Simulation summary

HSE06 gives Ag3AsO4 (P-43n) a computed Eg (direct) of 1.45 eV and a mass density of 6.47 g/cm³. Measurements on it find a band gap of 1.6 eV (powder) and a density of 6.657 g/cm³.

HSEsol gives LaSeI (R3̄m) a computed Eg (direct) of 3.49 eV, a mass density of 5.06 g/cm³ and an energy relative to competing phases of 25 meV per atom.

HSE06 gives Li₂BeGeO₄ (I4̄) a computed Eg (direct) of 6.56 eV.

HSE06 predicts that Cs₂GeI₄ (Fmm2) has a computed Eg (direct) of 1.46 eV.